Q: What does r2SCAN+rVV10 give for ScCr2Ga in I4/mmm?
A: The magnetic moment per atom is 0.00 μB per atom.

Q: What does r2SCAN, with polar phonons by Feynman's polaron give for zinc blende ZnSe?
A: The Fröhlich polaron mass for electrons is 0.134 m_e and the hole large-polaron effective mass is 0.803 m_e.

Task: estimate the r2SCAN+rVV10 result for Ba2(IO3)(OH)3 in P31m (remark: without LO-TO splitting).
Answer: top zone-centre optical mode 3752 cm^-1

Q: What does r2SCAN meta-GGA give for LaRuGeSi2 in I4mm?
A: The volume per atom is 18.7 Å³/atom.

Task: estimate the r2SCAN meta-GGA result for CuScS2 in P3m1.
Answer: high-frequency dielectric constant 9.34, min ω_opt(Γ) 100 cm^-1 and maximum zone-center phonon frequency with LO-TO splitting 396 cm^-1

Q: What does the Bethe-Salpeter equation (on r2SCAN's bands) give for CsZnAuCl4 in C2?
A: The lowest singlet exciton binding energy from the Bethe–Salpeter equation is 1.802 eV, the energy offset ΔE of the lowest optically bright exciton from the lowest singlet state is 983 meV, the energy spacing from the lowest singlet exciton (S1) to the first nondark one is 0.000 meV, the total oscillator strength of the lowest bright exciton is 1.03 per nm³, the f_osc (first bright exciton, optimal polarization) is 3.1 per nm³ and the energy of the lowest singlet exciton relative to the lowest triplet is 938.1 meV.

Task: estimate the the learned potential PET-MAD, at its own relaxed structure and not DFT's result for Ba4Te5I2 in I4/mmm.
Answer: volume after relaxation with a machine learning potential 38.92 Å³/atom, formation energy from a machine learning potential at its own optimized geometries -1.672 eV atom⁻¹ and MLIP energy above competing phases (MLIP-relaxed structures) 98 meV atom⁻¹

Q: What does G0W0 with spin-orbit coupling give for trigonal BiPO4?
A: The calculated band gap Eg is 5.94 eV.
Experiment gives BiPO4 (phase not stated) a band gap of 3.7 eV.

Task: estimate the DFT (PBEsol) result for Li2HgAl in F-43m.
Answer: electron-phonon resistivity at 300 K along the direction of highest conductivity 7.06 μΩ-cm, electrical resistivity anisotropy ratio (max/min) 1.00, electron-phonon resistivity at 77 K in the Ziman approximation 0.97 μΩ-cm, phonon-limited temperature coefficient of resistivity α (300 K) 0.39 % per K, τ_Drude(300 K) 14.1 fs and unscreened plasma energy ħω_p calculated with the PBEsol functional 7.00 eV

Task: estimate the DD-r2SCANH with spin-orbit coupling result for Tl2MoO2F4 in Cm.
Answer: smallest vertical gap relative to the band gap Eg, both from DD-r2SCANH 0.23 eV

Q: What does r2SCAN meta-GGA give for IrO2 in Pbcn?
A: The theoretical density is 11.82 g/cc, the atomization energy per atom is 5.13 eV atom⁻¹ and the total DOS at the Fermi energy is 0.668 per eV per atom.
As measured, IrO2 (tetragonal, P42/mnm) has a density of 11.66 g/cm³ and a cohesive energy of 4.6736 eV per atom (0 K).

Q: What does DD-RSH-CAM with spin-orbit coupling give for Tl3InCl4 in R-3m?
A: The calculated band gap Eg is 2.45 eV.

Task: estimate the r2SCAN+rVV10 result for Rb2TeSe2 in Cmc21.
Answer: largest principal effective mass of holes 2.03 m_e, splitting between the top two valence bands at the VBM 0.55 eV, minimum interband spacing to the next-higher band over near-edge electron states 0.31 eV and smallest separation ΔE_min to the next band for near-edge hole states 0.27 eV

Task: estimate the r2SCAN meta-GGA result for CuAlSi2As4 in I-4.
Answer: electron density-of-states effective mass 0.70 m_e, minimum directional electron effective mass 0.32 m_e, electron effective mass in the heaviest direction 0.52 m_e, energy separation to the next conduction band at the CBM 0.35 eV, hole density-of-states effective mass 0.64 m_e and hole effective mass in the lightest direction 0.38 m_e

Q: What does r2SCAN+rVV10 give for NaInSnTe4 in I-4?
A: The E_form is -0.46 eV atom⁻¹.

Task: estimate the HSE06 hybrid DFT result for chalcopyrite ZnSnAs2.
Answer: volume per atom 25.5 Å³/atom
Measurements on it find a volume of 25.04 Å³/atom (diffraction).

Task: estimate the r2SCAN+rVV10 result for Cr2Se2ICl in Pmm2.
Answer: electron density-of-states effective mass 2.41 m_e, minimum directional electron effective mass 0.21 m_e, electron effective mass in the heaviest direction 14.95 m_e, energy separation to the next conduction band at the CBM 0.27 eV, hole density-of-states effective mass 0.68 m_e and hole effective mass in the lightest direction 0.26 m_e

Q: What does DFT (PBEsol) give for BaSr3Cu8O16 in Cmmm?
A: The magnetic moment per atom is 0.00 μB per atom.

Task: estimate the r2SCAN+rVV10 result for CsSbTe in P21/m.
Answer: magnetic moment per atom 0.00 μB per atom

Task: estimate the r2SCAN meta-GGA result for Hf3CuAu2Al3 in P-62m.
Answer: magnetic moment per atom 0.00 μB per atom

Task: estimate the HSE06 hybrid DFT result for Hg2CdBrF5 in P3m1.
Answer: calculated direct gap Eg^dir 1.56 eV

Task: estimate the r2SCAN+rVV10 result for K2SnO2 in P2_12_12_1.
Answer: calculated band gap Eg 2.63 eV

Q: What does DFT-LDA give for Li3BN2 in C2/m?
A: The E_form is -1.01 eV atom⁻¹.
Experiment gives Li3BN2 (phase not stated) a formation enthalpy of -534.5 kJ/mol (298 K, oxide melt solution calorimetry).

Q: What does r2SCAN meta-GGA give for BaNiIn2 in Cmcm?
A: The theoretical density is 6.58 g/cc and the decomposition energy ΔEd (compound minus competing phases) is 145 meV atom⁻¹.

Task: estimate the BEEF-vdW against the same mixture result for MoCoB in Pnma (compare: mixture).
Answer: reaction energy for formation from competing phases with the BEEF-vdW functional -12 meV atom⁻¹

Task: estimate the r2SCAN+rVV10 result for Ba3I5Cl in Amm2 (remark: without LO-TO splitting).
Answer: top zone-centre optical mode 120 cm^-1

Task: estimate the r2SCAN meta-GGA result for LaPt2Sn2 in P4/nmm.
Answer: volume per atom 22.8 Å³/atom

Q: What does r2SCAN+rVV10 give for Cs2AgCl4 in I4/mmm?
A: The theoretical density is 3.89 g/cc, the decomposition energy ΔEd (compound minus competing phases) is 23 meV atom⁻¹, the atomization energy per atom is 3.08 eV atom⁻¹ and the total DOS at the Fermi energy is 0.43 per eV per atom.

Task: estimate the r2SCAN+rVV10 result for Rb3(NO2)I2 in P1.
Answer: volume per atom 34.4 Å³/atom

Q: What does HSE06 hybrid DFT give for NaZr2S3Cl3 in P31m?
A: The calculated band gap Eg is 3.72 eV.

Q: What does phonons alone in PBEsol, at 300 K give for LuGe in Cmcm?
A: The electron mean free path λ (300 K) is 8.7 nm.

Q: What does r2SCAN meta-GGA give for CaScOsH6 in F-43m?
A: The volume per atom is 9.5 Å³/atom.